Benchmark for PrNi4Cd (F-43m)

Lattice constant a: calculated: DFT (PBEsol) 6.955 Å | measured: 7.129 Å (X-ray diffraction)